Q: What does r2SCAN give for orthorhombic Ba₆Mg₇F₂₆(011) surface (Immm)?
A: The surface energy is 0.7 J/m^2.

Q: What does r2SCAN give for orthorhombic ScPt₁₂B₆ (Cmc2₁)?
A: The crystal elongation from the Wulff construction is 1.06, the flatness of the minimum-surface-energy crystal shape is 1.002, the fraction of the Wulff shape covered by the predominant {hkl} family is 21 %, the surface energy weighted by Wulff facet area fractions is 1.48 J/m^2, the 5 nm particle formation energy is -0.212 eV per atom and the sphericity Ψ of the equilibrium particle shape is 0.96.

Task: estimate the r2SCAN result for monoclinic Al₃SiCN₃(010) surface (Pm) (remark: may be polar).
Answer: surface energy 2.9 J/m^2

Q: What does r2SCAN give for monoclinic BiMgSe₂I (C2/m)?
A: The net magnetization is 0.0 μ_B/atom.

Q: What does an estimate of Ce³⁺'s light (r2SCAN+U ΔSCF and a learned potential's force constants) give for Tl3GdI6 (C2)?
A: The predicted Stokes shift ΔS of the Ce³⁺ activator is 0.07 eV and the estimated spectral width of each of the two luminescence bands of trivalent cerium at room temperature is 104 meV.

Task: estimate the r2SCAN result for Ho6Ga2Al (Immm).
Answer: shear modulus 41 GPa and modulus of elasticity in tension 100 GPa

Q: What does r2SCAN+rVV10 give for rhombohedral CaPbSe₂ (R3̄m)?
A: The mass density is 6.10 g cm⁻³, the formation energy ΔEcp relative to the most competing phases is 25 meV per atom and the E_coh is 4.16 eV per atom.

Q: What does r2SCAN give for orthorhombic Gd₃BiO₄Br₄ (Amm2) (remark: the magnetic order is undecided)?
A: The net magnetization is 0.0 μ_B/atom.

Q: What does HSE06 give for orthorhombic LiI·H₂O (Pmma)?
A: The calculated minimum direct band gap is 5.00 eV.

Q: What does r2SCAN+rVV10 give for orthorhombic SmInS₃ (Pnma)?
A: The shear modulus is 42 GPa and the modulus of elasticity in tension is 109 GPa.

Task: estimate the r2SCAN result for triclinic MnFe₄Ga(011̄) surface (P1̄).
Answer: work function Φ 4.2 eV

Q: What does r2SCAN give for the neutral calcium vacancy (V_Ca) in monoclinic Ca₂Pd₆Sb (C2/m) (Ca-rich growth conditions)?
A: The energy of formation is 3.6 eV.

Task: estimate the r2SCAN result for Li3PdAu4 (P4/mmm).
Answer: volume per atom 15 Å³ per atom

Task: estimate the r2SCAN+rVV10 result for monoclinic Ag₂HgGeSeS₃(001) surface (Cm).
Answer: surface energy 0.4 J/m^2

Q: What does r2SCAN give for monoclinic Ti₁₅ReS₃₂ (Cm)?
A: The mass density is 3.40 g cm⁻³, the formation energy ΔEcp relative to the most competing phases is 39 meV per atom and the E_coh is 5.00 eV per atom.

When Li2SnS3 (C2/c) is measured, the band gap is 2.38 eV.
Q: What does HSE06 give for monoclinic Li₂SnS₃ (C2/c)?
A: The calculated bandgap is 2.3 eV.

Task: estimate the RPBE result for monoclinic Ta₂Se(001) surface (C2/m) (remark: on (001), next to Ta).
Answer: Ea(H₂O(g) dissociative adsorption, RPBE) 0.50 eV, DFT-RPBE H₂O dissociation barrier relative to the adsorbed molecule 0.83 eV, RPBE transition-state energy for H₂O dissociation 0.495 eV and RPBE dissociative adsorption energy of H₂O (adjacent fragments) -0.81 eV

Q: What does r2SCAN give for tetragonal Mn₂Pd₆Cu(001) surface (P4₂/mnm)?
A: The surface energy is 1.7 J/m^2.

Q: What does r2SCAN give for rhombohedral Mg₂Ir₃Si(0001) surface (R3̄m)?
A: The work function Φ is 3.8 eV.

Q: What does r2SCAN give for C15 SrIr₂(311) surface?
A: The work function Φ is 3.3 eV.

Task: estimate the r2SCAN result for the (010) surface of Ca2GaSbO6 (P21/c).
Answer: surface energy 1.5 J/m^2

Measurements on IrGe (Pnma) find a formation enthalpy of -66.21 kJ/mol (direct synthesis calorimetry).
Task: estimate the r2SCAN result for orthorhombic IrGe (Pnma).
Answer: formation enthalpy -0.3 eV per atom

Q: What does r2SCAN+rVV10 give for rhombohedral ordered In₀.₅Ga₀.₅Se₀.₅S₀.₅ (R3m)?
A: The mass density is 4.84 g cm⁻³, the formation energy ΔEcp relative to the most competing phases is 40 meV per atom and the E_coh is 3.54 eV per atom.

Task: estimate the r2SCAN result for orthorhombic Pd₃Te₂ (Cmcm).
Answer: shear modulus 28 GPa and modulus of elasticity in tension 77 GPa